First-principles data

| formula | symmetry | system | theory | remark | result | lab value |
|---|---|---|---|---|---|---|
| Ba₄AsBiO | I4mm, #107 | - | r²SCAN | - | calculated density 5.634 g/cm³; mean nearest-neighbor separation 2.937 angstrom; lattice parameter a 5.201 angstrom; lattice constant c 18.51 angstrom; average distance from the As site to its 9 nearest neighbors 3.575 angstrom | - |
| Nb₂CSb MAX phase | - | - | r²SCAN | - | calculated density 8.309 g/cm³; mean nearest-neighbor separation 2.400 angstrom; lattice parameter a 3.385 angstrom; lattice constant c 12.87 angstrom; average distance from the Nb site to its 3 nearest neighbors 2.236 angstrom | a = 3.329, c = 13.21 Å (powder, X-ray diffraction) |
| Al₂Rh₃Y | P6/mmm, #191 | - | r²SCAN | - | calculated density 7.479 g/cm³; mean nearest-neighbor separation 2.585 angstrom; lattice parameter a 5.590 angstrom; lattice constant c 3.705 angstrom; average distance from the Rh site to its 8 nearest neighbors 2.626 angstrom | - |
| VMg₂CaO₄ | Cmmm, #65 | - | HSE | not the ground state | calculated density 3.966 g/cm³; mean nearest-neighbor separation 2.171 angstrom; lattice parameter a 6.173 angstrom; b-axis lattice constant 8.806 angstrom; lattice constant c 3.137 angstrom; mean Mg–neighbor distance (6 nearest neighbors) 2.202 angstrom | - |
| K₂Rb₂SeS | Pmn2₁, #31 | - | HSE | - | calculated density 2.871 g/cm³; mean nearest-neighbor separation 3.275 angstrom; lattice parameter a 5.088 angstrom; b-axis lattice constant 8.452 angstrom; lattice constant c 9.688 angstrom; mean S–neighbor distance (9 nearest neighbors) 3.413 angstrom | - |
| L21 AlPd₂Zr | - | +1% biaxial strain parallel to (001) | r²SCAN | - | calculated density 8.262 g/cm³; mean nearest-neighbor separation 2.786 angstrom; min. Pd–1NN distance 2.786 angstrom; longest Pd–X distance (X = first-shell neighbor) 2.786 angstrom; out-of-plane strain ε_⊥ for the (001) orientation -1.539 % | - |
| VMo | Cmm2 | - | r²SCAN | - | calculated density 8.462 g/cm³; mean nearest-neighbor separation 2.585 angstrom; lattice parameter a 3.078 angstrom; b-axis lattice constant 4.420 angstrom; lattice constant c 12.71 angstrom; average V-site bond length (first coordination sphere) 2.772 angstrom | - |
| TiAl5 | R-3c | - | r²SCAN | - | calculated density 3.172 g/cm³; mean nearest-neighbor separation 2.744 angstrom; lattice parameter a 4.980 angstrom; lattice constant c 26.73 angstrom; average distance from the Ti site to its 12 nearest neighbors 2.821 angstrom | - |
| ordered Mg₀.₅Hg₀.₅Te | P4̄m2, #115 | - | r²SCAN | - | calculated density 5.760 g/cm³; mean nearest-neighbor separation 2.809 angstrom; mean Hg–neighbor distance (4 nearest neighbors) 2.850 angstrom; mean Mg–neighbor distance (4 nearest neighbors) 2.795 angstrom | - |
| TiKO₃ | C2/m, #12 | - | HSE | - | calculated density 3.643 g/cm³; mean nearest-neighbor separation 1.907 angstrom; lattice parameter a 10.13 angstrom; b-axis lattice constant 4.053 angstrom; lattice constant c 6.796 angstrom; lattice parameter β (conventional cell) 118.1 degrees | - |
| Mo₂CuYO₈ | P1̄, #2 | - | GGA-PBEsol | - | calculated density 5.208 g/cm³; mean nearest-neighbor separation 1.854 angstrom; lattice parameter a 4.952 angstrom; b-axis lattice constant 5.989 angstrom; lattice constant c 6.004 angstrom; average distance from the Mo site to its 6 nearest neighbors 1.957 angstrom | - |
| GaFeMg | I4mm, #107 | - | GGA-PBEsol | not the ground state | calculated density 5.791 g/cm³; mean nearest-neighbor separation 2.501 angstrom; lattice parameter a 3.020 angstrom; lattice constant c 9.423 angstrom; average distance from the Fe site to its 4 nearest neighbors 2.401 angstrom | - |
| TaWNb | Amm2 | - | r²SCAN | - | calculated density 14.76 g/cm³; mean nearest-neighbor separation 2.791 angstrom; lattice parameter a 3.237 angstrom; b-axis lattice constant 4.618 angstrom; lattice constant c 13.78 angstrom; average distance from the Nb site to its 8 nearest neighbors 2.820 angstrom | - |
| scheelite-type VYO₄ | - | - | r²SCAN | - | calculated density 4.770 g/cm³; mean nearest-neighbor separation 1.832 angstrom; lattice parameter a 5.034 angstrom; lattice constant c 11.20 angstrom; mean Y–neighbor distance (8 nearest neighbors) 2.368 angstrom | a = 5.04, c = 11.24 Å (powder, X-ray diffraction); VYO4 (I41/amd): density 4.22 g/cm³ (298 K) |
| CrTiSe₂ | P3̄1m, #162 | - | GGA-PBEsol | doubtful | calculated density 6.383 g/cm³; mean nearest-neighbor separation 2.560 angstrom; lattice parameter a 6.021 angstrom; lattice constant c 6.409 angstrom; mean Ti–neighbor distance (6 nearest neighbors) 2.572 angstrom; mean Cr–neighbor distance (6 nearest neighbors) 2.564 angstrom | - |
| GaPtV | P6₃/mmc, #194 | - | r²SCAN | not the ground state; doubtful | calculated density 12.19 g/cm³; mean nearest-neighbor separation 2.549 angstrom; lattice parameter a 4.328 angstrom; lattice constant c 5.302 angstrom; average distance from the V site to its 14 nearest neighbors 2.803 angstrom | - |
| PtRh₂Mo₃ | P4/mmm, #123 | - | r²SCAN | - | calculated density 12.96 g/cm³; mean nearest-neighbor separation 2.719 angstrom; lattice parameter a 2.719 angstrom; lattice constant c 11.93 angstrom; average distance from the Mo site to its 12 nearest neighbors 2.751 angstrom | - |
| TiHf₂N | P6₃/mmc, #194 | - | r²SCAN | - | calculated density 10.75 g/cm³; mean nearest-neighbor separation 2.448 angstrom; lattice parameter a 3.156 angstrom; lattice constant c 15.00 angstrom; average distance from the Ti site to its 12 nearest neighbors 3.095 angstrom | - |
| CoSbTe | P2₁3, #198 | - | HSE | - | calculated density 8.505 g/cm³; mean nearest-neighbor separation 2.570 angstrom; lattice parameter a 6.221 angstrom; mean Co–neighbor distance (6 nearest neighbors) 2.571 angstrom | CoSbTe (marcasite type, Pnnm): density 8.11 g/cm³ (298 K, X-ray density) |
| Ga₂Al₂PAs₂Sb | P1, #1 | - | HSE | - | calculated density 4.344 g/cm³; mean nearest-neighbor separation 2.445 angstrom; lattice parameter a 5.746 angstrom; b-axis lattice constant 5.747 angstrom; lattice constant c 7.031 angstrom; mean Ga–neighbor distance (4 nearest neighbors) 2.491 angstrom | - |
| RbCs₅Cl₂Br₄ | C2/m, #12 | - | HSE | - | calculated density 3.390 g/cm³; mean nearest-neighbor separation 3.525 angstrom; lattice parameter a 8.828 angstrom; b-axis lattice constant 15.25 angstrom; lattice constant c 8.825 angstrom; lattice parameter β (conventional cell) 109.9 degrees | - |
| AlIn₂P₂As | P3̄m1, #164 | - | r²SCAN | - | calculated density 5.484 g/cm³; mean nearest-neighbor separation 2.672 angstrom; lattice parameter a 3.801 angstrom; lattice constant c 9.523 angstrom; average distance from the As site to its 6 nearest neighbors 2.819 angstrom | - |
| In2Ga2AlSb5 | R3m | - | r²SCAN | - | calculated density 5.298 g/cm³; mean nearest-neighbor separation 2.695 angstrom; lattice parameter a 4.465 angstrom; lattice constant c 54.72 angstrom; average distance from the Sb site to its 4 nearest neighbors 2.736 angstrom | - |
| ordered HgSe₀.₈Te₀.₂ | R3̄m, #166 | - | r²SCAN | - | calculated density 9.790 g/cm³; mean nearest-neighbor separation 2.876 angstrom; lattice parameter a 4.094 angstrom; lattice constant c 50.70 angstrom; average distance from the Hg site to its 6 nearest neighbors 2.907 angstrom | - |